Calculated properties

DFT-r2SCAN predicts that the (211) surface of FeB-type TiSi (Pnma) has a specific surface energy of 1.85 J m-2.
DFT-r2SCAN predicts that trigonal Nd2Zr3N3 (P3m1) has a cell volume per atom of 17.3 Å³/atom.
r²SCAN+rVV10 gives chalcopyrite MgSiN2 (I-42d) a calculated band gap of 4.01 eV. When MgSiN2 (wurtzite-type superstructure, orthorhombic, Pna21) is measured, the band gap is 5.6 eV (powder, X-ray absorption and emission spectroscopy).
DFT-r2SCAN predicts that tetragonal Ba4CoFeN4 (P4/mmm) has a crystal density of 4.24 g/cm3, an energy relative to the most stable decomposition products of 200 meV atom⁻¹, an E_coh of 4.15 eV per atom and a N(EF) of 0.15 per eV per atom.
DFT-r2SCAN predicts that the (010) surface of Li3YMn2Zr2N6 (Cm) (remark: perhaps lowered by a distortion) has a specific surface energy of 1.41 J m-2.
r²SCAN+rVV10 predicts that orthorhombic Ru3Se5F2 (Pca2_1) (remark: the magnetic order is undecided) has a highest magnetic moment on any atom of 0.86 Bohr magnetons, a magnetisation μ0M of 0.00 T, an absolute spin polarisation at the Fermi level of 0.00 % and an E(lowest non-FM order) − E(FM) of -4 meV per magnetic atom.
DFT-r2SCAN predicts that a tetragonal NbV2Mn6(109) slab (I4/mmm) has a specific surface energy of 1.93 J m-2.
DFT-r2SCAN predicts that tetragonal Sr2Zn2SiN4 (I-42m) has a calculated band gap of 1.35 eV.
DFT-r2SCAN predicts that tetragonal Co3Al (P4/mmm) has a cell volume per atom of 11.3 Å³/atom.
r²SCAN+U predicts that SrMnO2 (Pnma) has a cell volume per atom of 13.8 Å³/atom.
DFT-r2SCAN gives Y2MoN4 (Fddd) a crystal density of 5.28 g/cm3, an energy relative to the most stable decomposition products of -16 meV atom⁻¹ and an E_coh of 6.09 eV per atom.
r²SCAN+rVV10 gives monoclinic BiAlRuTe5 (Cm) a crystal density of 6.53 g/cm3, an energy relative to the most stable decomposition products of 168 meV atom⁻¹ and an E_coh of 3.42 eV per atom.
DFT-r2SCAN predicts that monoclinic Al3VO7 (C2) has an ion-clamped dielectric constant (r²SCAN) of 3.65.
PET-MAD, harmonic, on a structure that the potential relaxed and DFT didn't predicts that monoclinic LaNbS4 (P2/c) has a MLIP-predicted lowest ω_opt(Γ) (< 0 if imaginary) of 67 1/cm, a ML-potential frequency of the top Gamma-point phonon excluding the LO shift of 430 1/cm, a phonon ω_min over cell-doubling q (ML potential, < 0 if imaginary) of 42 1/cm, an imaginary soft-mode frequency from an ML potential (most negative value, 0 if none) of 0 1/cm, a maximum phonon frequency (machine-learning potential) of 437 1/cm and a mean phonon frequency ⟨ω⟩ (MLIP) of 202 1/cm.
r²SCAN+rVV10 predicts that Au2SnO4 (Pc) has a formation enthalpy of -0.83 eV per atom.
the RPA on a second structure type (on r²SCAN's orbitals) gives cubic ZrO2 (Fm-3m) (type: rutile) a relative energy of the rutile phase in the random-phase approximation of 25 meV atom⁻¹ and an abs(ΔE_RPA) relative to the rutile phase of 25 meV atom⁻¹.